Formula	Symmetry	Case	Functional	Remark	Result	observed
ZrRh	Cmcm, #63	-	rVV10	-	electronic density of states near the Fermi level (within about 0.4 eV) 0.606 states/eV per atom	-
Hf6AgSb2	P-62m, #189	(10-10) facet, 6.7 Å thick	PBEsol	-	work function 4.10 eV	-
ordered ScP0.5As0.5	R-3m, #166	(11-20) facet, 3.8 Å thick	HISS	doubtful: it includes the strain energy of another functional's geometry	γ_surf 1.29 J/m²	-
Ba3Ge4	Immm, #71	-	r2SCAN	-	cell volume per atom 30.6 Å^3/atom	Ba3Ge4 (Cmmm): volume = 31.12 Å³/atom (diffraction)
InAl5N5P	P3m1, #156	P(Al)⁰ (site 5 of 5), 48-atom cell, μi = μi(pure element)	r2SCAN	-	ΔEf 5.32 eV	-
H4NF-III	-	-	vdW-DF3-opt2	-	calculated bandgap 6.54 eV	-
Au2AgZn4	R-3m, #166	(10-11) facet, 11.1 Å thick	r²SCAN+SOC	doubtful: it includes the strain energy of another functional's geometry	γ_surf 1.10 J/m²	-
zincblende HgSe	-	Re(Hg), 1/16 substitution	r²SCAN+rVV10	doubtful: the moment doesn't fit the electron count, so bands are partly filled on this k-mesh	total spin moment per cell 0.749 Bohr magnetons; highest spin magnetic moment among all atomic sites 0.179 Bohr magnetons	-
Fe3Pt13	Amm2, #38	-	LDA	-	electronic density of states near the Fermi level (within about 0.4 eV) 1.107 states/eV per atom; spin polarization P close to the Fermi level -14.19 %; highest spin magnetic moment among all atomic sites 3.162 Bohr magnetons	-
LaCoC2	Cc, #9	(010) facet, 8.1 Å thick	r²SCAN+rVV10	-	γ_surf 1.59 J/m²	-
CaHgSn	P63mc	(10-10) surface, 16.6 Å film	HSE06	-	electronic density of states near the Fermi level (within about 0.2 eV) 0.250 states/eV per atom	-
Ba2ThAg2Se5	C2/m	(010) surface, 8.7 Å film	r2SCAN	-	γ_surf 0.63 J/m²	-
La2Rh5B4	Fmmm, #69	-	PBEsol	-	cell volume per atom 13.9 Å^3/atom	volume = 14.17 Å³/atom (diffraction)
Bi2O2Te	I4/mmm, #139	-	HISS	-	electronic density of states near the Fermi level (within about 0.4 eV) 0.013 states/eV per atom	-
Ru2PtCuAl2	Cmmm, #65	(100) facet, 8.3 Å thick	WC	-	electronic density of states near the Fermi level (within about 0.2 eV) 1.011 states/eV per atom	-
2H-TaSe2	P63/mmc, #194	-	rVV10	doubtful: a reported test of magnetic order or of stability may not show what is said of it	electronic density of states near the Fermi level (within about 0.4 eV) 0.675 states/eV per atom	-